DFT results

orthorhombic GaInNAs (Pmn21) was studied in DFT (r2SCAN), where its unit-cell parameter a equals 3.778 Å, its lattice parameter b equals 7.472 Å, its c lattice constant equals 5.311 Å, its volumetric mass density equals 6.058 g/cm^3 and its ⟨d_NN⟩ equals 2.121 Å.

Within DFT (r2SCAN), Ta2ZnAl (Amm2) (+2% biaxial strain in the (001) plane) is found to have a unit-cell parameter a of 4.194 Å, a lattice parameter b of 3.039 Å, a c lattice constant of 10.42 Å, a volumetric mass density of 11.35 g/cm^3, a ⟨d_NN⟩ of 2.624 Å and a shortest bond length from Ta to its first coordination sphere of 2.721 Å.

Within DFT (r2SCAN), AgAl3As2Te2 (P-4m2) is found to have a unit-cell parameter a of 4.140 Å, a c lattice constant of 12.41 Å, a volumetric mass density of 4.635 g/cm^3, a ⟨d_NN⟩ of 2.555 Å, a shortest bond length from Ag to its first coordination sphere of 2.774 Å and a longest Ag–X distance (X = first-shell neighbor) of 2.774 Å.

Within DFT (r2SCAN), C54 TiSi2 (Fddd) (+1.6% biaxial strain in the (100) plane) is found to have a unit-cell parameter a of 4.757 Å, a lattice parameter b of 8.363 Å, a c lattice constant of 8.654 Å, a volumetric mass density of 4.014 g/cm^3, a ⟨d_NN⟩ of 2.555 Å and a shortest bond length from Ti to its first coordination sphere of 2.577 Å. Experiment gives TiSi2 (Fddd) a = 4.8, b = 8.268, c = 8.552 Å (diffraction, on the paper's own axes). Experiment gives unstrained TiSi2 (orthorhombic, Fddd) a density of 3.9 g/cm³.

orthorhombic GaAl2N3 (Imm2) (at 5 GPa) was studied in DFT (r2SCAN), where its unit-cell parameter a equals 3.097 Å, its lattice parameter b equals 9.289 Å, its c lattice constant equals 4.374 Å, its volumetric mass density equals 4.373 g/cm^3, its ⟨d_NN⟩ equals 1.883 Å and its shortest bond length from N to its first coordination sphere equals 1.871 Å.

LaCuS2 (P3m1) (at 1 GPa) was studied in DFT (r2SCAN), where its unit-cell parameter a equals 4.082 Å, its c lattice constant equals 6.216 Å, its volumetric mass density equals 4.934 g/cm^3, its ⟨d_NN⟩ equals 2.449 Å, its shortest bond length from Cu to its first coordination sphere equals 2.275 Å and its longest Cu–X distance (X = first-shell neighbor) equals 2.447 Å. Measurements on LaCuS2 (monoclinic, P21/c) at ambient pressure find a density of 5.29 g/cm³ (single crystal, directly measured density).

Within DFT (r2SCAN), LaNi3Cu2 (P6/mmm) (-2.4% biaxial strain in the (0001) plane) is found to have a unit-cell parameter a of 4.928 Å, a c lattice constant of 3.992 Å, a volumetric mass density of 8.744 g/cm^3, a ⟨d_NN⟩ of 2.517 Å, a shortest bond length from Cu to its first coordination sphere of 2.451 Å and a longest Cu–X distance (X = first-shell neighbor) of 2.451 Å.

D022 VNi3 (I4/mmm) ([001] axis strained uniaxially by +1.6%) was studied in DFT (r2SCAN), where its unit-cell parameter a equals 3.471 Å, its c lattice constant equals 7.244 Å, its volumetric mass density equals 8.639 g/cm^3, its ⟨d_NN⟩ equals 2.454 Å, its shortest bond length from Ni to its first coordination sphere equals 2.454 Å and its longest Ni–X distance (X = first-shell neighbor) equals 2.508 Å. Measurements on unstrained VNi3 (D022, I4/mmm) find a = 3.542, c = 7.173 Å.

Within DFT (r2SCAN), hexagonal NaBeP (P-6m2) is found to have a unit-cell parameter a of 3.664 Å, a c lattice constant of 4.457 Å, a volumetric mass density of 2.018 g/cm^3 and a ⟨d_NN⟩ of 2.435 Å.

Ba2SH2 (P-3m1) (at 3 GPa) was studied in DFT (r2SCAN), where its unit-cell parameter a equals 4.400 Å, its c lattice constant equals 7.188 Å, its volumetric mass density equals 4.253 g/cm^3, its ⟨d_NN⟩ equals 2.741 Å, its shortest bond length from Ba to its first coordination sphere equals 2.644 Å and its longest Ba–X distance (X = first-shell neighbor) equals 2.694 Å.

Ta2Nb3VC3 (P3m1) was studied in DFT (r2SCAN), where its unit-cell parameter a equals 3.093 Å, its c lattice constant equals 14.65 Å, its volumetric mass density equals 9.948 g/cm^3 and its ⟨d_NN⟩ equals 2.161 Å.

Within hybrid DFT (HSE06), monoclinic SnO2 (C2/m) is found to have a unit-cell parameter a of 12.98 Å, a lattice parameter b of 3.960 Å, a c lattice constant of 6.799 Å, a volumetric mass density of 5.987 g/cm^3, a ⟨d_NN⟩ of 1.982 Å and an angle between the a and c axes of the conventional cell of 107.0 °. Measurements on SnO2 (tetragonal, P42/mnm) find a density of 7 g/cm³.

YInO3 (Pnma) (+1.6% biaxial strain in the (010) plane) was studied in DFT (r2SCAN), where its unit-cell parameter a equals 5.901 Å, its lattice parameter b equals 7.946 Å, its c lattice constant equals 5.572 Å, its volumetric mass density equals 6.400 g/cm^3, its ⟨d_NN⟩ equals 2.174 Å and its shortest bond length from In to its first coordination sphere equals 2.152 Å.

Within DFT (r2SCAN), tetragonal Ba2InO3Br (P4/nmm) (-1% (001) biaxial strain) is found to have a unit-cell parameter a of 4.218 Å, a c lattice constant of 15.80 Å, a volumetric mass density of 6.112 g/cm^3, a ⟨d_NN⟩ of 2.432 Å, a shortest bond length from In to its first coordination sphere of 2.093 Å and a longest In–X distance (X = first-shell neighbor) of 2.140 Å.

cubic CaAlF6 (Fm-3m) ([111] axis strained uniaxially by +0.75%) was studied in DFT (r2SCAN), where its unit-cell parameter a equals 8.074 Å, its volumetric mass density equals 2.285 g/cm^3, its ⟨d_NN⟩ equals 1.849 Å, its shortest bond length from Ca to its first coordination sphere equals 2.245 Å, its longest Ca–X distance (X = first-shell neighbor) equals 2.245 Å and its average transverse strain equals -0.337 %.

Cr3Si-type Nb3Rh was studied in DFT (r2SCAN), where its unit-cell parameter a equals 5.145 Å, its volumetric mass density equals 9.304 g/cm^3, its ⟨d_NN⟩ equals 2.649 Å and its Rh–neighbour distance averaged over the 12 closest atoms equals 2.876 Å. Measurements on it find a = 5.137 Å (A15).